Simulation summary

Compound & Symmetry & Case & observed & Theory & Remark & Result \\
\hline
AlCsSO & Imma & - & - & PBE & doubtful: the cell and its end members may not have kept one structure & mixing energy relative to CsAlO$_2$ and CsAlS$_2$ in the Fd-3m structure -69.43 meV/atom \\
epsilon-SnAg$_3$ & - & - & volume = 18.49 Å³/atom (diffraction) & PBE & - & cell volume per atom 19 Å³ per atom \\
gamma-HMnO$_2$ & P2$_1$/c & N atom occupying an O lattice site (3-fold site), 1 out of 16 & - & r²SCAN & - & net spin magnetisation per cell 1 μB; highest spin moment of any atom 3.238 μB \\
InCu$_2$LaO$_4$ & C2/m & (010) face, 5.5 Å thick layer & - & r²SCAN & - & surface energy per unit area 0.8 J m-2 \\
AlGa$_5$Sb$_6$ & P2 & neutral Ga-site vacancy (site 2 of 3), 24-atom supercell & - & PBE & - & calculated largest energy gap near the Fermi level 0.251 eV; calculated E$_{LUMO}$ − E$_{HOMO}$ 0.000 eV \\
MoB-type WB & - & (110) face, 6.7 Å thick layer & - & SevenNet-0 (machine-learned potential) & - & surface energy per unit area 2.2 J m-2 \\
BiBaO$_2$Br & I4mm & (100) face, 4.1 Å thick layer & - & PBEsol & - & valence band maximum below the vacuum level 5.6 eV \\
ordered PbSe$_{0.5}$S$_{0.5}$ & P4/mmm & - & - & PET-OMAD-S (machine-learned potential) & - & modulus of rigidity (Hill average) 23.62 GPa; polycrystalline Young's modulus (Hill) 61.22 GPa; mixing energy relative to PbS and PbSe in the Fm-3m structure 11.08 meV/atom; polycrystalline Poisson's ratio ν (Hill average) 0.296; longitudinal wave speed c$_L$ in a polycrystal 3.183 km/s; transverse wave speed c$_T$ in a polycrystalline solid 1.713 km/s \\
ordered Rb$_{0.5}$K$_{0.5}$H & R-3m & (11-20) face, 8.3 Å thick layer & - & PBE+D3(BJ) & doubtful: it includes the strain energy of another functional's geometry & surface energy per unit area 0.4 J m-2 \\
ZnGeN$_2$ & R3m & (11-20) face, 9.5 Å thick layer & - & LDA & - & valence band maximum below the vacuum level 5.7 eV \\
half-Heusler NiScSb & - & (110) face, 4.3 Å thick layer & - & PBE & - & E$_{vac}$ − E$_{CBM}$ 3.4 eV \\
Nb$_2$Zr$_2$Sr$_2$BaO$_{12}$ & R3m & - & - & SevenNet-l3i5 (machine-learned potential) & - & cell volume per atom 15 Å³ per atom \\
CaZrCo4Si4 & C2/m & neutral Si vacancy (site 1 of 2), 30-atom cell, from the pure elements & - & PBE & doubtful: it includes the strain energy of another functional's geometry & ΔE$_f$ 3.4 eV \\
rock-salt MgTe & - & (110) face, 4.2 Å thick layer & - & PET-OMAD-S (machine-learned potential) & - & surface energy per unit area 0.4 J m-2 \\
GeC & P3m1 & - & - & PBEsol & - & calculated largest energy gap near the Fermi level 1.774 eV; calculated E$_{LUMO}$ − E$_{HOMO}$ 1.774 eV \\
θ-CuGa2 & P4/mmm & (001) surface, 17.3 Å film & - & rSCAN & - & mean density of states in a window of roughly ±0.2 eV centred on E$_F$ 0.354 states/eV per atom \\
ordered Si$_{0.5}$Ge$_{0.5}$ & R3m & As atom occupying a Ge lattice site (site 3 of 5), 1 out of 20 & - & PBEsol & - & cell length a 3.937 Å; lattice parameter c 47.83 Å; average distance from the impurity site to the 4 nearest atoms 2.437 Å; change in average atomic volume -0.216 % \\
scheelite-type NaO4I & I41/a & - & volume = 14.18 Å³/atom (diffraction) & LDA & - & cell volume per atom 13 Å³ per atom \\
In & - & (001)-oriented film, slab thickness of about 14 Å & - & PBEsol & - & mean density of states in a window of roughly ±0.2 eV centred on E$_F$ 0.485 states/eV per atom \\
Sb$_2$S$_3$ & R-3m & two-dimensional crystal, number of layers: 3 & bulk Sb2S3 (antimonite, Pnma): band gap = 1.7 eV & HSEsol & - & calculated energy gap 0.7 eV \\
rock-salt HfC & Fm-3m & (001) face, 9.2 Å thick layer & HfC (Fm-3m): work function = 3.47 eV (298 K) & PBEsol & - & work function Φ 4.0 eV \\
Zr5CN4 & R-3m & - & - & MACE-MPA-0 (machine-learned potential) & - & stiffness matrix element C44 166.0 GPa \\
GaIn$_3$SeS$_3$ & Pm & - & - & PBE+D3(BJ) & - & B$_0$ 29 GPa \\
In$_4$As$_2$PSb & P-42m & - & - & LDA & - & calculated energy gap 0.0 eV \\